First-principles data

Calculations on Sc3K3Se2STe3 (Cm, monoclinic) (-0.8% [100] uniaxial strain) with r2SCAN meta-GGA yield a cell volume per atom of 29 Å3/atom.

With HSE06 hybrid DFT, we obtain for NiLaSi (I4_1md, tetragonal) a cell volume per atom of 20 Å3/atom.

Calculations on Hg2CdSe3 (P3m1, trigonal) with TM yield a cell volume per atom of 29 Å3/atom.

With r2SCAN meta-GGA, we obtain for Rh3Al5 (Cmm2) a cell volume per atom of 14 Å3/atom.

With DFT-LDA, we obtain for LaY2TiO (P4/mmm) a cell volume per atom of 21 Å3/atom.

With DFT (PBEsol), we obtain for Pd2AgGa (P4/mmm) a cell volume per atom of 15 Å3/atom.

With HSE06 hybrid DFT, we obtain for Ni2AuCd (P4/mmm) (-1% uniaxial strain along [100]) a cell volume per atom of 14 Å3/atom.

With r2SCAN meta-GGA, we obtain for SrCaAl2Si2O8F2 (C2) (-1.5% biaxial strain in the (010) plane) a cell volume per atom of 11 Å3/atom.

Calculations on Zr4AgSnC2 (P-6m2) with DFT (PBEsol) yield a cell volume per atom of 17 Å3/atom.

With r2SCAN meta-GGA, we obtain for Nb2Ba2O7 (C2/m, monoclinic) (16 GPa) a cell volume per atom of 14 Å3/atom.

With HSE06 hybrid DFT, we obtain for ordered Hg0.5Cd0.5S0.5Te0.5 (R3m, rhombohedral) a cell volume per atom of 30 Å3/atom.

Calculations on Zn3Al3V2 (C222, orthorhombic) with MACE-MPA-0 (machine-learned potential) yield a cell volume per atom of 14 Å3/atom.

With HSE06 hybrid DFT, we obtain for ordered Cd0.75Zn0.25S0.5Te0.5 (R3m, rhombohedral) a cell volume per atom of 29 Å3/atom.

Calculations on Hf3VSi2 (Cmmm) with MACE-MPA-0 (machine-learned potential) yield a cell volume per atom of 17 Å3/atom.

With HSE06 hybrid DFT, we obtain for Rb4K4SeS3 (Pm) a cell volume per atom of 34 Å3/atom.

With SevenNet-l3i5+D3(BJ) (machine-learned potential), we obtain for ordered Mg0.4Cd0.6S (Imm2, orthorhombic) (+1% biaxial strain parallel to (100)) a cell volume per atom of 24 Å3/atom.

With optB86b-vdW, we obtain for AlZn2SrSi (Imm2, orthorhombic) a cell volume per atom of 20 Å3/atom.

Calculations on AlGa2AuSb4 (C2/m, monoclinic) with HSE06 hybrid DFT yield a cell volume per atom of 24 Å3/atom.

As measured, unstrained Ag2Ca (Imma) has a volume of 23.05 Å³/atom (diffraction). With DFT-LDA, we obtain for Ag2Ca (Imma, orthorhombic) (-3% biaxial strain parallel to (010)) a cell volume per atom of 21 Å3/atom.

With r2SCAN meta-GGA, we obtain for AgZnAu10 (C2/m, monoclinic) a cell volume per atom of 17 Å3/atom.

With HSE06 hybrid DFT, we obtain for ordered AlAs0.8Sb0.2 (I-4m2, tetragonal) a cell volume per atom of 24 Å3/atom.

Calculations on Ga3CuSc2 (Pmm2, orthorhombic) with HSE06 hybrid DFT yield a cell volume per atom of 17 Å3/atom.

Calculations on ordered Ga0.75Al0.25Sb0.25As0.75 (P3m1, trigonal) with r2SCAN meta-GGA yield a cell volume per atom of 24 Å3/atom.

When SiC (P63mc) is measured, the volume is 10.34 Å³/atom (diffraction). With optB88-vdW, we obtain for 2H-carborundum a cell volume per atom of 11 Å3/atom.